Simulation summary

Crystal & Symmetry & System & experiment & Functional & Volume [Å³/atom] \\
\hline
SnO$_{2}$ (tin dioxide) & P4$_{2}$/nmc & - & SnO2 (P42/mnm): volume = 11.92 Å³/atom (diffraction) & PET-OMat-S+D3(BJ) (machine-learned potential) & 11.7 \\
BaCaTi$_{2}$O$_{6}$ & P4mm & - & - & vdW-DF-cx & 12.2 \\
PbGe & P6$_{3}$mc & +0.75% biaxial strain in the (11-20) plane & - & GGA-PBEsol & 31.7 \\
SrAl$_{2}$HfO$_{6}$ & R32 & - & - & r²SCAN & 10.2 \\
NbCrAlC & P-6m2 & - & - & PET-OMAD-S (machine-learned potential) & 12.6 \\
B2 NiMn & Pm-3m & - & volume = 13.23 Å³/atom (diffraction) & GGA-PBE & 12.6 \\
InGaP2 & P3m1 & +0.8% uniaxial strain along [0001] & - & LDA & 22.3 \\
Ni$_{6}$BSi$_{2}$ & P-62m & -0.8% biaxial strain in the (10-10) plane & unstrained Ni6BSi2 (P-62m): volume = 10.38 Å³/atom (diffraction) & GGA-PBEsol & 9.9 \\
CaCdGeP$_{2}$ & P6$_{3}$mc & -2% uniaxial strain along [11-20] & - & GGA-PBEsol & 22.5 \\
MgZn$_{2}$O$_{3}$ & Cmc2$_{1}$ & +3% biaxial strain in the (001) plane & - & PET-MAD-S 1.6 (machine-learned potential) & 12.0 \\
hexagonal close-packed tantalum & - & - & Ta (P-421m): volume = 18.44 Å³/atom (295 K, diffraction) & GGA-PBE & 18.7 \\
LaNi$_{2}$Ge$_{2}$ & I4/mmm & at 8 GPa & - & PET-OMat-S (machine-learned potential) & 16.4 \\
TaVMoO8 & Cm & +2% uniaxial strain along [001] & - & GGA-PBEsol & 13.4 \\
L12 AuCu$_{3}$ & - & at 8 GPa & AuCu3 (Pm-3m) at ambient pressure: volume = 13.08 Å³/atom (diffraction) & MACE-MPA-0 (machine-learned potential) & 12.9 \\
CdPbSe$_{2}$ & P4mm & at 2 GPa & - & rVV10 & 27.1 \\
Sn$_{2}$SSe$_{3}$ & P3m1 & - & - & MACE-MPA-0+D3(BJ) (machine-learned potential) & 25.0 \\
cubic SbRb$_{3}$ & - & - & - & r²SCAN & 43.3 \\
InGaSTe & Pm & - & - & GGA-PBE & 31.0 \\
Sn$_{3}$GeO$_{4}$ & Cm & - & - & rVV10 & 17.9 \\
lithium nitrate (LiNO₃) & R3̄c & - & - & MACE-MPA-0 (machine-learned potential) & 10.3 \\
SnSi$_{6}$Ge$_{7}$ & C2 & - & - & GGA-PBEsol & 22.1 \\
BeHgZn₂Te₄ & Pm & +3% (001) biaxial strain & - & MACE-MPA-0 (machine-learned potential) & 30.6 \\
SbSI & Pnma & started as Pna21 & volume = 29.73 Å³/atom (diffraction) & PET-OMAD-S+D3(BJ) (machine-learned potential) & 26.3 \\
ZnGaAlO$_{4}$ & Imma & - & - & r²SCAN & 9.9 \\